DFT-LDA predicts that cubic intermetallic ThRu2 (Fd-3m, No. 227) has a volume per atom of 17.8 A^3/atom. When it is measured, the volume is 18.67 Å³/atom (diffraction).
PBE+D3(BJ) predicts that tetragonal Na2La2SbCl5 (I4/mmm, No. 139) (at 8 GPa) has a volume per atom of 26.6 A^3/atom.
PET-MAD-S 1.6 (machine-learned potential) gives rhombohedral LiSbTe2 (R3m, No. 160) an E_f of -0.39 eV/atom.
DFT-LDA predicts that monoclinic InGaScAlO6 (Cm, No. 8) (+3% uniaxial strain along [010]) (remark: doubtful: it includes the strain energy of another functional's geometry) has an elastic strain energy of 12.02 meV atom⁻¹.
DFT (PBE) predicts that orthorhombic scandium iron chromium silicide (Sc2Fe3CrSi4) (Pma2, No. 28) has a maximum local spin moment of 1.750 Bohr magnetons.
DFT (PBEsol) predicts that a two-dimensional (2D) nanosheet of molybdenum selenide (MoSe2) (+1% biaxial strain in its plane) has an elastic strain energy of 2.416 meV atom⁻¹ and a mean normal membrane stress (tension positive) of 1.385 N/m.
r2SCAN meta-GGA gives D03 LaMg3 a volume per atom of 26.2 A^3/atom. Measurements on LaMg3 (Fm-3m) find a volume of 26.29 Å³/atom (diffraction).
SevenNet-l3i5+D3(BJ) (machine-learned potential) gives tetragonal scandium bismuth oxide (ScBiO4) (I-4, No. 82) an elastic modulus C44 of 6.77 GPa, a Poisson's ratio from the Hill-averaged bulk and shear moduli of 0.246, a longitudinal wave velocity of the polycrystalline aggregate of 2.413 km/s, a transverse sound velocity vt of the polycrystalline aggregate of 1.401 km/s and a Debye temperature from elastic wave velocities of 151.8 K.
PET-MAD-S 1.6 (machine-learned potential) gives orthorhombic Ni2GeSi (Pmn21, No. 31) (-1.5% biaxial strain in the (001) plane) an elastic strain energy of 4.070 meV atom⁻¹ and an average in-plane normal stress (+ tensile, − compressive) of -3.529 GPa.
MACE-MPA-0 (machine-learned potential) predicts that tetragonal titanium tantalum niobium carbide (TiTaNbC3) (I4mm, No. 107) (-1% uniaxial strain along [110]) has a volume per atom of 10.9 A^3/atom.
DFT-LDA predicts that orthorhombic rubidium nickel telluride (Rb2NiTe2) (Immm, No. 71) (+1.5% shear strain between [100] and [010]) has an elastic strain energy of 0.445 meV atom⁻¹ and a tangential stress of 0.302 GPa.
HSE06 hybrid DFT predicts that hexagonal rubidium nickel chloride (RbNiCl3) (P63/mmc, No. 194) (-2% biaxial strain in the (0001) plane) has a magnetic moment of 0.40 μB/atom.
PBE+D3(BJ) predicts that trigonal Zr2SeTe3 (P3m1, No. 156) (at 6 GPa) has a volume per atom of 24.9 A^3/atom.
DFT (PBEsol) predicts that hexagonal magnesium sulfide (MgS) (P63mc, No. 186) (+1% biaxial strain in the (0001) plane) has an average electron effective mass of 0.25 mₑ.
PET-OMAD-S (machine-learned potential) gives monoclinic barium lanthanum niobium oxide (Ba2LaNbO6) (C2/m, No. 12) (-1% biaxial strain in the (001) plane) a volume per atom of 15.9 A^3/atom. In experiments on unstrained Ba2LaNbO6 (C2/m), the volume is 16.10 Å³/atom (diffraction).
HSEsol predicts that BiPO4 (Cmmm) has a theoretical energy band gap of 0.00 eV. Experiment gives BiPO4 (phase not stated) a band gap of 3.85 eV.
DFT (PBE) predicts that tetragonal copper lead antimonide (Cu6PbSb) (P4/mmm, No. 123) (on the lattice of Ni6PbSb) has an average distance from each atom to its closest neighbor of 2.644 Å and an average distance from the Cu site to its 12 nearest neighbors of 2.667 Å.
PBE+D3(BJ) gives rhombohedral tungsten molybdenum sulfide (WMoS4) (R3m, No. 160) a volume per atom of 17.3 A^3/atom.
WC predicts that cubic TiSiO4 (F-43m, No. 216) has an E_f of -2.88 eV/atom.
PET-OMAD-S (machine-learned potential) predicts that PbZrS3 (Pnma) (-2.4% biaxial strain in the (010) plane) has an elastic strain energy of 5.848 meV atom⁻¹ and an average in-plane normal stress (+ tensile, − compressive) of -1.834 GPa.
HSE06@PBE predicts that trigonal Ge2Bi2Te5 (-1% biaxial strain in the (0001) plane) has a theoretical direct gap Eg,dir of 1.048 eV.
PET-OMat-S (machine-learned potential) gives monoclinic vanadium tin oxide (VSn3O8) (P2, No. 3) (remark: without LO-TO splitting) a highest optical phonon frequency at Γ of 697 cm⁻¹.
r2SCAN meta-GGA gives tetragonal intermetallic Mo3Al5 (P4/mmm, No. 123) (+3% shear strain between [110] and [001]) an average distance from each atom to its closest neighbor of 2.687 Å, a shortest Al–neighbor distance in the first coordination shell of 2.685 Å and a maximum distance from Al to its first-shell neighbors of 2.858 Å.
r2SCAN meta-GGA predicts that Al5PAs4 (R3m) has an average electron effective mass of 0.32 mₑ.